1. filled skutterudite LaRu4P12: PBE formation energy per atom -0.71 eV per atom
2. NaI (space group Fm-3m): r²SCANh static dielectric constant κ 7.0; vs expt.: static permittivity 6.6 (4.2 K)
3. chalcopyrite copper indium telluride: PBE+D3 lattice parameter a 6.202 Å, c 12.433 Å; vs expt.: a = 6.16 Å (chalcopyrite, X-ray diffraction)
4. thorium oxysulfide (space group No. 129): rVV10 formation energy per atom -3.22 eV per atom
5. H-phase Ti2AlC: rVV10 formation energy per atom -0.66 eV per atom
6. cubanite (CuFe2S3) (space group No. 62): AM05 (remark: it relaxed far from the starting structure; in its own antiferromagnetic order) magnetization M 0.00 μB per atom
7. BaNd2ZnO5 (space group No. 140): r2SCAN formation energy per atom -3.04 eV per atom
8. Zn2In2S5 (space group No. 160): optB86b-vdW formation energy per atom -0.65 eV per atom
9. perovskite cesium calcium chloride, based on the r²SCAN-rVV10 crystal structure: evGW0 theoretical smallest valence-to-conduction band separation at the same k-point 9.09 eV
10. brucite magnesium hydroxide: revPBE+D3 static dielectric constant κ 7.8; vs expt.: static permittivity 8.9 (brucite)
11. xenotime terbium phosphate: RPBE bulk modulus B0 117 GPa
12. rutile magnesium fluoride, crystal structure from r2SCAN with D4 dispersion: r2SCAN (remark: of the electrons alone, at long wavelengths) refractive index n 1.40, birefringence Δn 0.0125; vs expt.: refractive index 1.35 (at 4000 nm), size of the birefringence 0.012 (single crystal, green light, optically positive)
13. tetragonal Mn2B (space group I4/mcm): PBE lattice parameter a 5.067 Å, c 4.150 Å; vs expt.: a = 5.148, c = 4.208 Å (CuAl2 type, X-ray diffraction)
14. monoclinic zirconia (space group No. 14): LDA formation energy per atom -3.82 eV per atom; vs expt.: formation enthalpy -263.04 kcal/mol, or -3.8022 eV/atom (α, monoclinic, single crystal, 298.15 K)
15. C15 NbCr2 (space group Fd-3m): PBE0 atomic volume 13.5 Å3/atom; vs expt.: volume 14.13 Å³/atom (diffraction)
16. niobium pentafluoride (space group No. 12): MS2 lattice parameter a 9.857 Å, b lattice parameter 14.694 Å, c 5.277 Å, ∠(a, c) 95.72 deg; vs expt.: a = 9.627, b = 14.456, c = 5.128 Å (293 K, powder XRD, on the paper's own axes)
17. NaYTe4O10 (space group No. 133), single point on the r2SCAN geometry: G0W0@HSE06 theoretical smallest valence-to-conduction band separation at the same k-point 5.69 eV
18. thallium(III) oxide (space group No. 206): HSEsol atomic volume 14.2 Å3/atom; vs expt.: volume 14.62 Å³/atom (diffraction)
19. cubic Laves phase TaCo2: vdW-DF2 m_spin(Co) 0.30 μ_B
20. ZrS3 (space group P21/m): r²SCANh theoretical smallest valence-to-conduction band separation at the same k-point 2.09 eV; vs expt.: smallest direct gap 2.57 eV (ZrSe3 type, single crystal, E perpendicular to b, optical absorption)
21. scheelite strontium tungstate: revPBE+D3 (remark: of the electrons alone, at long wavelengths) refractive index n 1.86, birefringence Δn 0.0112; vs expt.: refractive index 1.8618 (at 589 nm, in the basal plane)
22. chromium gallium carbide (space group No. 194): PBE+D3 m_spin(Cr) 0.51 μ_B
23. trigonal cesium bismuth bromide, based on the r²SCAN-rVV10 crystal structure: LC-ωPBE theoretical smallest valence-to-conduction band separation at the same k-point 7.43 eV; vs expt.: optical gap 2.6 eV (trigonal layered perovskite derivative, powder, UV-vis diffuse reflectance)
24. erbium chloride (space group No. 12): r²SCAN+D3 (remark: 4f levels left out) theoretical bandgap 5.27 eV
25. zinc-blende mercury telluride: r2SCAN bulk modulus B0 40 GPa; vs expt.: bulk modulus 42.2 GPa (quoted from Landolt-Börnstein)
26. Heusler Pd2TiSn (space group Fm-3m): revPBE+D3 formation energy per atom -0.65 eV per atom
27. Hg3AsS4Br (space group P63mc): BEEF-vdW formation energy per atom -0.14 eV per atom
28. B2 RuGa: SCAN lattice parameter a 2.986 Å; vs expt.: a = 3.01 Å (CsCl type)
29. Ba2GaSe4 (space group P21/c): r²SCAN0 formation energy per atom -1.80 eV per atom
30. thallium arsenic selenide (space group No. 160): SCAN effective isotropic shear modulus μ 5.54 GPa, polycrystalline elastic modulus E 15.2 GPa, effective isotropic Poisson ratio 0.371, C11 26.3 GPa, C12 15.6 GPa, C13 16.7 GPa; vs expt.: C11 33.9 GPa (acoustic velocity)
31. rock-salt SrTe (space group Fm-3m): vdW-DF2 atomic volume 40.1 Å3/atom
32. cadmium silicon phosphide (space group No. 122): HSE06 Debye temperature θD 397 K; vs expt.: Debye temperature 282 K (chalcopyrite)